MgAuBi intermetallic in P63/mmc, no. 194 | DFT-LDA | volume: 22 Å³ per atom
C34H20F4O2 in P-1 | PET-MAD-S 1.6+D3(BJ) (machine-learned potential) | volume: 10 Å³ per atom [lab value: volume 10.09 Å³/atom (93 K, diffraction)]
V7Ru intermetallic in I4/mmm, no. 139, -3% uniaxial strain along [001] | SOGGA11 | volume: 14 Å³ per atom
PtMoSe4 (platinum molybdenum selenide) in C2/m, no. 12 | r2SCAN+rVV10 | volume: 21 Å³ per atom
NaCu2VTe4 in P-42m | HSE | volume: 34 Å³ per atom
BaAu2F12 in P-4m2 | PET-MAD-S 1.6+D3(BJ) (machine-learned potential) | volume: 17 Å³ per atom
AgCd2AlS4 in I-42m | r²SCAN | volume: 23 Å³ per atom
Hf4Ni intermetallic in Ibam, no. 72 | GGA-PBEsol | volume: 19 Å³ per atom